DFT results

We ran DFT-r2SCAN on tetragonal Y₃ZrPt₁₂ (P4/mmm) and found that its unscreened Drude plasma frequency ħω_p is 4.11 eV, its lowest unscreened intraband plasma energy over electric-field directions is 3.92 eV, its lowest plasmon energy is 12.94 eV, its solar-weighted absorptance of an optically thick sample is 45 %, its fraction of daylight transmitted by a 10-nm-thick film is 10 % and its hyperbolic window width is 0.00 eV. We ran DFT-r2SCAN on trigonal Y₃Pd₂Zn (P-3m1) and found that its E_f is -0.71 eV per atom. Experimentally, C4H7CdIN2OS2 (P21/c) has a volume of 14.53 Å³/atom (293 K, diffraction). We ran r2SCAN+rVV10 on monoclinic C₄H₇CdIN₂OS₂ (P2₁/c) and found that its mean atomic volume is 13.8 Å³ per atom. We ran DFT-r2SCAN on monoclinic TaCrSi₄ (C2/m) and found that its shear modulus μ is 144 GPa, its elastic modulus (E) is 347 GPa, its Poisson ratio is 0.21, its volumetric mass density is 7.28 g/cm^3, its B is 196 GPa and its universal anisotropy is 1.6. When orthorhombic Pb₃CuO₄ (Cmcm) is calculated with r2SCAN+rVV10, the calculated energy band gap is 1.09 eV. We ran DFT-r2SCAN on orthorhombic Mg₂PdAg₅ (Pbam) and found that its occupation n_4d per Pd atom is 9.6, its EF-referenced center of mass of the occupied Pd 4d partial DOS is -2.75 eV, its occupation n_4d per Ag atom is 9.9 and its EF-referenced center of mass of the occupied Ag 4d partial DOS is -5.10 eV. We ran DFT-r2SCAN on κ-Hf₉Mo₄S and found that its K0 is 140 GPa. When tetragonal NpPtGa₅ (P4/mmm) is calculated with DFT-r2SCAN, the occupation n_4s per Ga atom is 1.0, the EF-referenced center of mass of the occupied Ga 4s partial DOS is -6.55 eV, the occupation n_4p per Ga atom is 1.9 and the EF-referenced center of mass of the occupied Ga 4p partial DOS is -3.69 eV.